Simulation summary

PbCdTe2 (space group R3m) by DFT-PBEsol (remark: without LO-TO splitting) -> highest phonon wavenumber at q = 0 (without LO–TO splitting) 142 cm⁻¹
PtAg2Sn4 (space group C2/m) by DFT-PBEsol -> ΔHf -0.2 eV/atom
Co3PdNi4 (space group C2/m), ε_biax = -2% in the (100) plane by DFT-PBEsol -> maximum distance from Pd to its first-shell neighbors 2.554 angstrom, lattice strain perpendicular to the (100) planes 2.213 %
Hf2TiPtSe8 (space group P2/m), at 2 GPa by rev-vdW-DF2 (remark: doubtful: the average over energy may be far from the value at the Fermi level itself, and can even change the other way) -> average DOS within approximately ±0.4 eV of the Fermi level 0.265 states/eV per atom
La2TiZnAs2O2 (space group P-4m2), under uniaxial strain of +1.5% in the [100] direction, other dimensions fixed by DFT-r2SCAN -> average DOS within approximately ±0.2 eV of the Fermi level 0.495 states/eV per atom, E(ε) − E(0) 2.177 meV atom⁻¹, tension-positive uniaxial stress 2.327 GPa
ordered Mg0.125Cd0.875O (space group Cm) by PBE0@PBE -> theoretical electronic band gap 2.0 eV
KBrF6 (space group R-3m) by DFT-PBEsol -> crystal density 3.120 g/cm3, average nearest-neighbor distance ⟨dNN⟩ 2.020 angstrom, lattice constant a 7.664 angstrom, c-axis lattice parameter 7.314 angstrom, mean radius of the first coordination shell around the fluorine site 1.893 angstrom
ScNbO4 (space group Cmmm), under uniaxial strain of +1.6% in the [100] direction, other dimensions fixed by GW (G0W0 from r2SCAN) -> theoretical electronic band gap 3.6 eV [experimental value: unstrained ScNbO4 (monoclinic wolframite-type, P2/c): band gap = 4.8 eV (powder, UV-vis diffuse reflectance)]
ScNi2Pt2Au (space group Imm2), biaxially strained by +2.4% in the (001) plane, cell otherwise fixed by DFT-HSE06 -> average DOS within approximately ±0.2 eV of the Fermi level 0.446 states/eV per atom, E(ε) − E(0) 21.27 meV atom⁻¹, mean biaxial stress (tension positive) 8.914 GPa
HfNi7 (space group P-6m2) by DFT-PBEsol (remark: doubtful) -> net magnetic moment μ 0.2 μB per atom
Mn4Si7 (space group P-4c2), under uniaxial strain of -1.6% in the [001] direction by DFT-r2SCAN -> volume 11 Å³ per atom [experimental value: unstrained Mn4Si7 (P-4c2): volume = 12.12 Å³/atom (diffraction)]
Sn4Si7C (space group Pm) by PET-OMAD-S (machine-learned potential) -> volume 22 Å³ per atom
TiMnFe2Ir2Al2 (space group Fmm2) by DFT-r2SCAN -> theoretical electronic band gap 0.0 eV
KNbO3 (space group P4mm), sheared by +3.6% between the [110] and [001] axes by DFT-HSE06 (remark: doubtful: the cells may differ in a second way, such as a distortion that only some of them made, so their differences needn't come from the stated change) -> me* 0.53 m₀
Sc3BiS2 (space group Immm) by DFT-PBEsol -> theoretical electronic band gap 0.0 eV
U2Fe3Si (space group P63/mmc) by OFR2 -> theoretical electronic band gap 0.0 eV